{"compound": "Ba2HgFeS4", "space_group": "P4/mmm", "method": "PBEsol", "net magnetic moment [μB/atom]": 0.40}
{"compound": "rhombohedral La₂Ni₇", "system": "(0001) plane strained biaxially by +2%", "method": "WC", "density of states within about 0.4 eV of the Fermi level [states/eV per atom]": 0.945}
{"compound": "Ge5SiN8", "space_group": "R-3m", "method": "PBE", "formation energy [eV/atom]": -0.10}
{"compound": "HgZnTe₂", "space_group": "P4̄m2", "system": "ε_[001] = -1.5%, uniaxial", "method": "PBE", "volume [Å³/atom]": 32.6}
{"compound": "A15 V₃Si", "space_group": "Pm3̄n", "method": "LAK", "volume [Å³/atom]": 13.3, "lab value": "volume 13.30 Å³/atom (diffraction)"}
{"compound": "LaBi₂FeO₆", "space_group": "R3", "method": "LDA", "remark": "doubtful: it includes the strain energy of another functional's geometry", "formation energy [eV/atom]": -1.80}
{"compound": "CsFeRhF₆", "space_group": "Imma", "method": "PBE+U", "net magnetic moment [μB/atom]": 0.44}
{"compound": "ZrTi₃O₈", "space_group": "I4̄2m", "system": "constrained to the Hf₃ZrO₈ lattice", "method": "PBEsol", "calculated smallest direct gap [eV]": 2.225}
{"compound": "CrVO₃", "space_group": "R32", "system": "(0001) plane strained biaxially by -1%", "method": "PBE+U", "net magnetic moment [μB/atom]": 0.00}
{"compound": "Mn₆FeNi₇", "space_group": "P4/mmm", "method": "PBE", "volume [Å³/atom]": 12.3}
{"compound": "SnSiO₄", "space_group": "P6₃mc", "method": "LDA", "mean electron effective mass [m_e]": 0.50}
{"compound": "Co₃Pd₄Sn₄", "space_group": "P3m1", "method": "revTPSS", "remark": "doubtful: it includes the strain energy of another functional's geometry", "formation energy [eV/atom]": -0.29}
{"compound": "YGa3N4", "space_group": "Pmmm", "method": "PET-MAD-S 1.6 (machine-learned potential)", "volume [Å³/atom]": 10.8}
{"compound": "BaMnPd₂", "space_group": "P4/mmm", "method": "PBE", "volume [Å³/atom]": 21.4}
{"compound": "GeS", "system": "sheet, +1.5% uniaxial strain along a shortest lattice vector, other dimensions held", "method": "HSE06@PBE", "calculated band gap [eV]": 2.55}
{"compound": "Hf₃Si₃N₈", "space_group": "C2", "system": "at 5 GPa", "method": "PBEsol", "volume [Å³/atom]": 11.2}